Simulation summary

Crystal, Space group, System, experimental value, Theory, Remark, Result
WSCl₄, P1̄, -, -, GGA-PBEsol, -, theoretical band gap 1.7 eV
intermetallic ZrNi₂Cd₃, P6/mmm, using the ZrNi₂Zn₃ cell parameters, -, r²SCAN, -, density of states within about 0.2 eV of the Fermi level 0.622 states/eV per atom; largest spin moment on one atom 0.000 μB
Sn₄Hg₂S₃Te₃, Pm, external pressure of 3 GPa, -, GGA-PBEsol, doubtful: the gap is so narrow that the bands may be inverted, electron effective mass 0.15 m_e
intermetallic Mg₅PrLu₂, I4/mmm, -, -, GGA-PBEsol, -, density 5.085 g/cm³; mean distance to the nearest neighbour 3.150 Å; lattice constant a 5.220 Å; lattice constant c 14.68 Å; mean distance from the Lu site to its 14 nearest neighbours 3.405 Å
FeCo2Al, P4/mmm, on the lattice of FeCo2Sn, "CoFe0.5Al0.5 (Pm-3m): ordered moment 2.68 μB (film, 10 nm, for Fe, 300 K, XMCD sum rules)", r²SCAN, -, density of states within about 0.2 eV of the Fermi level 0.699 states/eV per atom; mean Fermi velocity 2.694 10⁵ m/s; spin polarisation near the Fermi level -51.91 %; largest spin moment on one atom 3.043 μB
sodium scandium chromium oxide Na₂ScCrO₄, P2/m, -, -, optB88-vdW, doubtful: it includes the strain energy of another functional's geometry, formation energy -2.8 eV/atom
La3Al2In4, C2/m, -, -, GGA-PBEsol, without LO-TO splitting, highest zone-center phonon 267 cm-1
A15 Ta₃Sn, -, under biaxial strain of -2% in the (110) plane, unstrained Ta3Sn (Pm-3n): volume 18.36 Å³/atom (diffraction), GGA-PBEsol, -, volume 18 Å³/atom
SbSeI, Pnma, under biaxial strain of +0.75% in the (001) plane, -, r2SCAN+D3(BJ), -, longest distance from Se to its first shell of neighbours 2.812 Å; strain normal to the (001) plane -0.660 %
intermetallic ZrRuMnAl, F4̄3m, -, -, MACE-MPA-0 (machine-learned potential), -, lowest optical phonon at the zone centre (negative if imaginary) 172.3 cm⁻¹
intermetallic Ta₂Cr, I4/mmm, [110] axis strained uniaxially by +1%, -, GGA-PBEsol, -, volume 16 Å³/atom
Na₂H₄InO₄Cl, P4/nmm, -, -, GGA-PBEsol, -, bulk modulus 31 GPa
K3Rb3H4Cl2, C2, -, -, r2SCAN+D4+SOC, -, volume 28 Å³/atom
HfGeO4, P-4m2, -, -, GGA-PBEsol, doubtful, hole mass (harmonic mean over directions) 1.562 m_e
PrSCl, P4/nmm, sheared by +1.2% between the [110] and [001] axes, -, HSE06, -, theoretical band gap 1.7 eV
hafnium vanadium carbide Hf₅VC₆, C2/m, -, -, GGA-PBEsol, -, theoretical band gap 0.0 eV
intermetallic LiYCu₄, F4̄3m, -, -, GGA-PBEsol, -, lowest optical phonon at the zone centre (negative if imaginary) 125.9 cm⁻¹
tetragonal YC2, I4/mmm, -, volume 13.95 Å³/atom (diffraction), PET-OMat-S (machine-learned potential), -, volume 14 Å³/atom
intermetallic Hf₅MoCu₂, I4/mmm, -, -, r²SCAN, -, formation energy 0.0 eV/atom
Hf₄AlC₂Se, P6̄m2, "ε_biax = +1.5% in the (0001) plane, all other strains zero", -, r²SCAN, -, "density of states within about 0.2 eV of the Fermi level 0.181 states/eV per atom; energy relative to the unstrained cell 8.513 meV/atom; mean in-plane stress, positive in tension 5.471 GPa"
Mg3Y2Co2, C2/m, "+4.5% biaxial strain in the (010) plane, other dimensions held", -, r²SCAN, -, mean distance to the nearest neighbour 2.657 Å; shortest distance from Y to its first shell of neighbours 2.908 Å; longest distance from Y to its first shell of neighbours 3.916 Å
intermetallic Co₃Sn₄, C2/m, FM state, -, EV93, -, magnetic moment 0.2 μB/atom
ScRh4In3, Pmmm, +3% uniaxial strain along [010], -, r²SCAN, -, longest distance from Rh to its first shell of neighbours 3.297 Å; mean transverse strain -0.952 %
intermetallic CrCo, P4/mmm, -, -, mBEEF, -, volume 10 Å³/atom
AuInSe2, R-3m, -, -, SevenNet-l3i5 (machine-learned potential), -, lowest optical phonon at the zone centre (negative if imaginary) -48.98 cm⁻¹
Sc3Ag3CrSe8, R-3m, -, -, GGA-PBEsol, -, magnetic moment 0.2 μB/atom
MoGe2, P6222, +1.5% biaxial strain in the (0001) plane, -, r2SCAN0, -, "energy relative to the unstrained cell 7.281 meV/atom; mean in-plane stress, positive in tension 5.156 GPa"
rhombohedral double perovskite NiLa₂MnO₆, -, -, "NiLa2MnO6 (double perovskite): ordered moment 3 μB (ceramic, for Mn, neutron diffraction)", HSE06, -, largest spin moment on one atom 2.820 μB
CClN, I4mm, -, -, vdW-DF3-opt2, -, theoretical smallest direct gap 5.181 eV
magnesium cadmium zinc sulfide MgCd₄Zn₃S₈, P3m1, [0001] axis strained uniaxially by -1.6%, -, r²SCAN, -, theoretical smallest direct gap 1.834 eV
nickel boride Ni₂B, I4/mcm, [001] axis strained uniaxially by +0.5%, -, r²SCAN, -, mean transverse strain -0.137 %
Sn3As4, P-43m, -, -, LDA, -, volume 26 Å³/atom